{"formula": "tetragonal ZnHf₂Mg", "sg": "P4mm, no. 99", "xc": "MACE-MPA-0 (machine-learned potential)", "Hill-averaged shear modulus G_H [GPa]": 43.26, "E_VRH [GPa]": 109.5, "C11 [GPa]": 148.1, "C12 [GPa]": 36.12, "C13 [GPa]": 60.93, "C33 [GPa]": 95.89}
{"formula": "orthorhombic Ni₆VTa", "sg": "Cmmm, no. 65", "xc": "HSE06", "atomic volume [Å^3/atom]": 11}
{"formula": "trigonal CdGeTeO₆", "sg": "P312, no. 149", "xc": "AFQMC", "atomization energy per atom [eV per atom]": 4.129}
{"formula": "orthorhombic PdSr₃Ba₂", "sg": "Immm, no. 71", "case": "-2.4% biaxial strain in the (001) plane", "xc": "PET-OMAD-S (machine-learned potential)", "remark": "without LO-TO splitting", "highest phonon wavenumber at q = 0 (without LO–TO splitting) [1/cm]": 155}
{"formula": "L12 PtAu3", "sg": "Pm-3m", "xc": "PBEsol", "remark": "without LO-TO splitting", "highest phonon wavenumber at q = 0 (without LO–TO splitting) [1/cm]": 163}
{"formula": "monoclinic ThMgRb₂Se₄", "sg": "P2/m, no. 10", "xc": "r2SCAN+D3(BJ)+SOC", "E_f [eV per atom]": -1.7}
{"formula": "LaYRu4", "sg": "F-43m", "xc": "r²SCAN", "computed E_g [eV]": 0.0}
{"formula": "Pb3MgSe4", "sg": "P4/mmm", "xc": "HISS", "CBM effective mass [m0]": 0.15}
{"formula": "tetragonal AlGa₂InP₄", "sg": "P4̄2m, no. 111", "case": "+1% biaxial strain in the (001) plane, other dimensions held", "xc": "PBEsol", "remark": "doubtful", "static k value": 13}
{"formula": "monoclinic Zn₂Cd₂Se₃Te", "sg": "Cm, no. 8", "xc": "r²SCAN", "remark": "without LO-TO splitting", "highest phonon wavenumber at q = 0 (without LO–TO splitting) [1/cm]": 209}
{"formula": "ZnSn4SeTe4", "sg": "I4mm", "xc": "r²SCAN", "lowest optical phonon frequency at Γ (imaginary shown as negative) [1/cm]": -95.69}
{"formula": "monoclinic Al₂GaAs₂P", "sg": "Cm, no. 8", "xc": "PET-OMat-S (machine-learned potential)", "E_f [eV per atom]": -0.5}
{"formula": "tetragonal Ag₂BaSi₂", "sg": "I4/mmm, no. 139", "case": "-1% biaxial strain in the (110) plane", "xc": "optB88-vdW", "atomic volume [Å^3/atom]": 22}
{"formula": "BeCdSi2As4", "sg": "I-4", "xc": "WC", "lowest optical phonon frequency at Γ (imaginary shown as negative) [1/cm]": 70.58}
{"formula": "tetragonal CuPt₅Ag₂", "sg": "I4/mmm, no. 139", "xc": "HSE06", "remark": "doubtful: the k-mesh, or the interpolation on it, may be too coarse", "density of states within about 0.2 eV of the Fermi energy [states/eV per atom]": 0.384}
{"formula": "orthorhombic Al₃Ir₃TiHf₂Mg₃", "sg": "Imm2, no. 44", "xc": "r²SCAN", "average distance from Hf to its 8 nearest neighbors [Å]": 2.775}
{"formula": "AlB2-type zirconium diboride", "sg": "P6/mmm, no. 191", "case": "-0.8% uniaxial strain along [1-100]", "xc": "PBEsol", "atomic volume [Å^3/atom]": 10, "observed": "unstrained ZrB2 (P6/mmm): volume 10.18 Å³/atom (diffraction)"}
{"formula": "orthorhombic Hg₃K₃Rb₃Te₂Se", "sg": "Imm2, no. 44", "case": "at 3 GPa", "xc": "M08-HX", "computed E_g [eV]": 4.6}
{"formula": "Rh2ZnAl", "sg": "P4/mmm", "xc": "WC", "density of states within about 0.2 eV of the Fermi energy [states/eV per atom]": 0.279, "avg. Fermi velocity v_F [10⁵ m/s]": 7.189}
{"formula": "tetragonal AlGaN₂", "sg": "P4/mmm, no. 123", "case": "+3% uniaxial strain along [100], other dimensions held", "xc": "PBEsol", "remark": "without LO-TO splitting", "highest phonon wavenumber at q = 0 (without LO–TO splitting) [1/cm]": 629}
{"formula": "tetragonal sodium niobate", "sg": "P4mm, no. 99", "xc": "M06-SX", "computed direct gap E_g,dir [eV]": 4.717, "median optical excitation energy [eV]": 8.180, "observed": "NaNbO3 (Pbcm): smallest direct gap 4.45 eV (295 K, spectroscopic ellipsometry)"}
{"formula": "tetragonal Mn₃Al₂Zr", "sg": "P4/mmm, no. 123", "xc": "rMS-RPBEl", "net magnetic moment μ [μB/atom]": 1.5}
{"formula": "trigonal ScGa₄YN₆", "sg": "P3m1, no. 156", "xc": "r²SCAN", "reciprocal of the direction-averaged inverse hole effective mass [m0]": 0.636}
{"formula": "rhombohedral BiNa₇O₆", "sg": "R3, no. 146", "xc": "r2SCAN+D3(BJ)-ATM", "remark": "doubtful", "reciprocal of the direction-averaged inverse hole effective mass [m0]": 8.294}
{"formula": "hexagonal AlReB₄", "sg": "P6/mmm, no. 191", "xc": "rev-vdW-DF2", "remark": "doubtful: it includes the strain energy of another functional's geometry", "E_f [eV per atom]": 0.1}
{"formula": "orthorhombic GaV", "sg": "Cmcm, no. 63", "case": "on the lattice of TaGa", "xc": "r²SCAN", "density of states within about 0.2 eV of the Fermi energy [states/eV per atom]": 0.475, "avg. Fermi velocity v_F [10⁵ m/s]": 2.397}
{"formula": "monoclinic Ga₄La₄O₄Se₃S₅", "sg": "Pm, no. 6", "xc": "PBEsol", "one-third of the trace of the high-frequency dielectric tensor": 7.644, "long-wavelength index of refraction (isotropic average)": 2.765}
{"formula": "CdZn3W4O16", "sg": "P2", "case": "-1% biaxial strain in the (100) plane", "xc": "PBEsol", "remark": "without LO-TO splitting", "highest phonon wavenumber at q = 0 (without LO–TO splitting) [1/cm]": 883}
{"formula": "8H-zinc sulphide", "case": "+1.6% biaxial strain in the (11-20) plane", "xc": "Stillinger-Weber (force field)", "strain energy per atom [meV/atom]": 3.013, "average in-plane stress (tensile positive) [GPa]": 1.500}
{"formula": "fluorite-type cobalt disilicide", "xc": "HSE03", "density of states within about 0.2 eV of the Fermi energy [states/eV per atom]": 0.271, "avg. Fermi velocity v_F [10⁵ m/s]": 9.397}
{"formula": "tetragonal platinum monoboride", "sg": "I4/mmm, no. 139", "xc": "r²SCAN", "lowest optical phonon frequency at Γ (imaginary shown as negative) [1/cm]": 116.9, "phonon-limited in-plane resistivity ρ_ab at 300 K [μΩ-cm]": 6.893, "phonon resistivity ρ_ph parallel to c at T = 300 K [μΩ-cm]": 18.37, "electron-phonon interaction constant lambda": 0.108, "electron mean free path at 300 K [nm]": 42.19}
{"formula": "tetragonal Ag₂Au₂Ca", "sg": "I4/mmm, no. 139", "xc": "HSEsol+SOC", "computed E_g [eV]": 0.0}